First-principles data

Calculations on monoclinic Sc4N3F3 (space group No. 5) (+2% uniaxial deformation along [100]) with PBE yield a calculated smallest direct gap of 2.049 eV.

Calculations on orthorhombic PbHfO2S (space group No. 25) (P = 12 GPa) with PBEsol yield a calculated smallest direct gap of 1.169 eV.

With GW (G0W0 from PBE), we obtain for 3R-MoSe2 (space group R3m) a calculated smallest direct gap of 1.968 eV. When MoSe2 (P63/mmc) is measured, the smallest direct gap is 1.47 eV (single crystal, optical absorption).

With HSE03, we obtain for orthorhombic AlNbO4 (aluminum orthoniobate) (space group No. 30) (biaxial ε∥ = -2.25%, (100) plane) a calculated smallest direct gap of 4.617 eV.